SevenNet-0 (machine-learned potential) run on cubic NaAg2 [Fd-3m, no. 227] finished: atomic volume = 21.7 Å3/atom; vs expt.: volume 20.72 Å³/atom (diffraction)
DFT (PBEsol) run on willemite-II Si3N4 [I-43d], +2% biaxial strain in the (001) plane finished: atomic volume = 9.8 Å3/atom; vs expt.: unstrained Si3N4 (P63/m): volume 10.40 Å³/atom (295 K, diffraction)
MACE-MPA-0 (machine-learned potential) run on hexagonal MgIn2SnO6 [P-6m2, no. 187] finished: atomic volume = 13.2 Å3/atom
DFT (r2SCAN) run on monoclinic LaLuTaNbO8 [P2, no. 3], (010) biaxial strain, ε = +1% finished: atomic volume = 13.0 Å3/atom